{"formula": "(001) pyrite iron(II) disulfide surface", "case": "slab thickness = 10.6 Å", "xc": "hybrid DFT (HSE06)", "remark": "doubtful", "calculated VBM–CBM gap [eV]": 2.07}
{"formula": "CaSb2", "case": "(010) film, about 9 Å thick, with Ba for the outermost Ca", "xc": "HSE06+D3(BJ)", "calculated VBM–CBM gap [eV]": 0.00}
{"formula": "Pb3CdS2Te2", "sg": "C2/m", "xc": "DFT-PBEsol", "calculated VBM–CBM gap [eV]": 0.51}
{"formula": "Ga2Al3As2P3", "sg": "Cm", "xc": "DFT (LDA)", "calculated VBM–CBM gap [eV]": 1.21}
{"formula": "GaInN2", "sg": "C2/m", "xc": "LAK", "calculated VBM–CBM gap [eV]": 1.54, "experiment": "In0.5Ga0.5N (alloy, wurtzite, P63mc): band gap = 1.75 eV (film, 295 K, optical absorption)"}
{"formula": "SrCaTi2O6", "sg": "I-42m", "xc": "hybrid DFT (HSE06)", "calculated VBM–CBM gap [eV]": 3.65}
{"formula": "(11-20) SnGe4STe4 surface", "sg": "R3m", "case": "slab thickness = 8.4 Å", "xc": "WC", "calculated VBM–CBM gap [eV]": 0.73}
{"formula": "alpha-germanium monosulfide", "case": "two-dimensional crystal, number of layers: 1", "xc": "DFT (LDA)", "calculated VBM–CBM gap [eV]": 1.21, "experiment": "GeS (Pnma): band gap = 1.6 eV (nanostructure, 60 layers, absorption edge)"}
{"formula": "(11-20) NiAs-type AuSn surface", "case": "slab thickness = 4.3 Å", "xc": "PW91", "calculated VBM–CBM gap [eV]": 0.00, "experiment": "bulk AuSn (B8_1, P63/mmc): band gap = 0 eV (a metal, no gap)"}
{"formula": "GeSb2SeTe3", "sg": "R3m", "xc": "rev-vdW-DF2", "calculated VBM–CBM gap [eV]": 0.26}
{"formula": "InTaS2Se2", "sg": "Pm", "case": "two-dimensional crystal, number of layers: 1", "xc": "HSE06@PBE", "calculated VBM–CBM gap [eV]": 0.93}
{"formula": "HfPtSSe3", "sg": "Pm", "case": "two-dimensional crystal, number of layers: 1", "xc": "HSEsol", "calculated VBM–CBM gap [eV]": 1.20}
{"formula": "(010) BeZn2S2Se surface", "sg": "Imm2", "case": "slab thickness = 16.7 Å", "xc": "DFT-PBE", "calculated VBM–CBM gap [eV]": 2.64}
{"formula": "LiAuI4", "sg": "P21/c", "case": "sheet, 2 layers", "xc": "PBEsol+D3", "calculated VBM–CBM gap [eV]": 0.58}
{"formula": "2H-molybdenum ditelluride", "sg": "P6_3/mmc", "case": "two-dimensional crystal, 2 ML", "xc": "rev-vdW-DF2", "calculated VBM–CBM gap [eV]": 0.94, "experiment": "MoTe2 (P63/mmc): optical gap = 1.1 eV (nanostructure, 1 layer, absorption spectrum)"}
{"formula": "Pb2MoWO8", "sg": "I-4", "xc": "HSE06@PBE", "calculated VBM–CBM gap [eV]": 4.38}